r2SCAN+D3(BJ)-ATM run on orthorhombic CsRb4I4Cl [Immm] finished: average volume per atom = 48 Å³/atom
LDA run on tetragonal ordered AlAs0.25Sb0.75 [P-4m2], uniaxial [100] strain of -2% finished: average volume per atom = 27 Å³/atom
r2SCAN+D4 run on tetragonal zinc cyanamide (ZnCN2) [I-42d], at a pressure of 2 GPa finished: average volume per atom = 12 Å³/atom [experiment: ZnCN2 (I-42d) at ambient pressure: volume 13.16 Å³/atom (293 K, diffraction)]
HSE06 run on orthorhombic cesium tin chloride (CsSnCl3) [Pnma] finished: average volume per atom = 34 Å³/atom [experiment: CsSnCl3 (Pm-3m): volume 33.35 Å³/atom (diffraction)]
HSE06 run on tetragonal Ag2CuAsSe4 [I-4] finished: average volume per atom = 25 Å³/atom
WC run on LuRhF6 [R-3] finished: average volume per atom = 15 Å³/atom
r2SCAN+D3(BJ) run on orthorhombic Na2Pd3O4 [Immm], uniaxial [001] strain of -1% finished: average volume per atom = 12 Å³/atom
PET-OMat-S (machine-learned potential) run on AgSbS [C2/m] finished: average volume per atom = 25 Å³/atom